DFT results

Within MACE-MPA-0 (machine-learned potential), hexagonal CdPd₃ (P6₃/mmc) is found to have a volume of 16.6 Å³/atom.
Within PET-OMAD-S (machine-learned potential), orthorhombic RuNb₃ (Cmcm) is found to have a volume of 16.4 Å³/atom.
Within PBEsol, monoclinic GaInHgS₄ (P2) ((2+2) SL) is found to have a volume of 23.7 Å³/atom.
AlB2-type LuB2 (P6/mmm) was studied in SevenNet-0 (machine-learned potential), where its volume equals 11.3 Å³/atom. In the lab, it shows a volume of 11.26 Å³/atom (diffraction).